HSE06@PBE run on KHF2 [I4/mcm] finished: calculated band gap = 9.82 eV
PET-OMAD-S (machine-learned potential) run on KSn2AsBr2 [P-6m2] finished: elastic constant C44 = 16.08 GPa, Poisson's ratio (Hill average) = 0.344, longitudinal speed of sound in a polycrystal = 3.086 km/s, transverse speed of sound in a polycrystal = 1.503 km/s, elastic Debye temperature = 161.9 K
PET-OMat-S (machine-learned potential) run on VMo3Co4Si4 [P-43m] finished: shear modulus (Hill average) = 81.57 GPa, Young's modulus (Hill average) = 214.3 GPa, highest zone-centre vibration of the computed cell = 365.8 cm⁻¹, energy of mixing from VCoSi and MoCoSi in the F-43m structure = -15.47 meV/atom
GGA-PBEsol run on cubic CdS [F-43m], (110) facet, d_slab = 6.2 Å finished: ionization energy = 5.87 eV; vs experiment: CdS (phase not stated): ionisation energy = 6.7 eV (single crystal, (110) face, 1x1 surface)
GGA-PBE run on hexagonal Y2O3 [P-3m1], (11-20) facet, d_slab = 9.2 Å finished: electron affinity = 1.56 eV; vs experiment: Y2O3 (Ia-3): electron affinity = 1.84 eV
AM05 run on C40 WSi2 finished: calculated gap between filled and empty levels = 0.028 eV
optB88-vdW run on TaS2 [R-3m], nanosheet, 5 layers thick finished: work function = 5.33 eV; vs experiment: TaS2 (P63/mmc): work function = 5.6 eV
vdW-DF-cx run on L12 Pt3Fe [Pm-3m], (111) facet, d_slab = 8.9 Å (remark: not the ground state; doubtful) finished: density of states within about 0.2 eV of the Fermi level = 1.028 states/eV per atom
PW91 run on Co2NiSi6 [P-3m1], neutral antisite Si on the Ni sublattice, 36-atom simulation cell finished: density of states within about 0.4 eV of the Fermi level = 0.251 states/eV per atom
PBE0@PBE run on SnGeO4 [P21/c], (010) facet, d_slab = 7.5 Å finished: calculated smallest direct gap = 3.263 eV
revPBE run on Na2TaNbO6 [P4/mmm] finished: volume = 12.8 Å³/atom
LDA run on Zr5ScVTe2 [Amm2] finished: volume = 20.5 Å³/atom
SevenNet-0 (machine-learned potential) run on Ge2Sb2Se2Te3 [Cm] finished: formation energy = -0.15 eV/atom
PBE+D3(BJ) run on CdMgCl4 [C2/m], nanosheet, 5 layers thick finished: cleavage energy = 0.20 J/m2
r²SCAN run on PtSe2, neutral Pt vacancy defect in a sheet, 36-atom simulation cell finished: calculated widest gap near the Fermi level = 0.559 eV, calculated gap between filled and empty levels = 0.559 eV
GGA-PBEsol run on InGaAlAs3 [Pmm2], Zn substituting for Al (site 2 of 2), 25% Zn finished: lattice constant a = 4.091 Å, lattice constant b = 12.21 Å, lattice constant c = 5.849 Å, mean distance from the doped site to its 4 nearest neighbours = 2.440 Å, change in volume per atom = -0.442 %
LDA run on zinc-blende SiGe, (110) facet, slab thickness 15.8 Å, H-passivated finished: electron affinity = 3.74 eV
GGA-PBEsol run on Cd2HgSeTe2 [P3m1] finished: lowest optical phonon at the zone centre (negative if imaginary) = 22.27 cm⁻¹
LDA run on HfZr3O8 [Pmm2], neutral O vacancy defect (site 5 of 6), 24-atom cell, chemical potentials of the pure elements (remark: doubtful: it includes the strain energy of another functional's geometry) finished: formation energy = 6.50 eV
SCAN run on AgCuAl6 [Pmmm], substitutional Ni on the Cu site, 1 of 4 replaced (remark: doubtful: it includes the strain energy of another functional's geometry) finished: substitution energy = -0.63 eV
GGA-PBE run on Mg3NH3 [Pm-3m], neutral Mg vacancy, 56-atom cell (remark: doubtful: the moment doesn't fit the electron count, so bands are partly filled on this k-mesh) finished: net spin moment of the cell = 1.429 μB, largest spin moment on one atom = 0.277 μB
GGA-PBEsol run on RbKGa2H8 [Cmmm] finished: lattice constant a = 7.449 Å, lattice constant b = 7.455 Å, lattice constant c = 5.224 Å, density = 3.115 g/cm³, mean distance to the nearest neighbour = 1.924 Å, mean distance from Ga to its 6 nearest neighbours = 1.800 Å
HSE06 run on FeVO4 [Cmcm] (remark: not the ground state) finished: net magnetic moment = 0.83 μB/atom
PET-OMat-S+D3(BJ) (machine-learned potential) run on Hg4SeTe3 [Cm] finished: formation energy = -0.09 eV/atom
AM05 run on Hf2Si3C5 [P3m1], substitutional P on the C site (site 5 of 5), 1 of 15 replaced (remark: doubtful: it includes the strain energy of another functional's geometry) finished: substitution energy = 0.00 eV
GGA-PBEsol run on C49 TiSi2 [Cmcm], (001) facet, d_slab = 5.3 Å finished: density of states within about 0.2 eV of the Fermi level = 0.509 states/eV per atom
GGA-PBE run on ScAlN2 [Cm], (010) facet, d_slab = 5.1 Å finished: ionization energy = 4.36 eV
GGA-PBEsol run on Mo2N [R-3m] (remark: doubtful: it includes the strain energy of another functional's geometry) finished: formation energy = -0.38 eV/atom; vs experiment: Mo2N (I41/amd): formation enthalpy = -69.61 kJ/mol (powder, 298 K, combustion calorimetry)
GGA-PBE run on Ge5SSeTe3 [Cm], (010) facet, d_slab = 4.1 Å finished: electron affinity = 3.97 eV
LDA run on alpha-cristobalite SiO2 [P41212], (100) surface, 10.1 Å film finished: ionization energy = 6.73 eV; vs experiment: SiO2 (amorphous): ionisation energy = 9.4 eV
LDA run on spinel CdGa2O4 [Fd-3m], substitutional N on the O site, 12.5% N substitution finished: net spin moment of the cell = 1 μB, largest spin moment on one atom = 0.614 μB
r²SCAN run on monoclinic Ba2BiTaO6 finished: volume = 15.8 Å³/atom